1. trigonal titanium(II) bromide [P-3m1]: DFT (PBE) calculated direct band gap 0.09 eV
2. tetragonal yttrium tetraboride [P4/mbm]: HSE06 hybrid DFT formation energy per atom -0.64 eV/atom; vs experiment: formation enthalpy -261.7 kJ/mol (UB4 type, 298 K, reaction calorimetry with Pt)
3. cubic Ba4Ag3Ge20 [Pm-3n]: rVV10 a-axis length 11.095 Å; vs experiment: a = 10.847 Å (clathrate type I, 298 K)
4. ZrSnS3 [Pnma]: rVV10 (remark: without LO-TO splitting) highest phonon wavenumber at q = 0 (without LO–TO splitting) 319 cm^-1; vs experiment: highest zone-centre phonon 331.5 cm⁻¹ (single crystal, 5 K, Raman)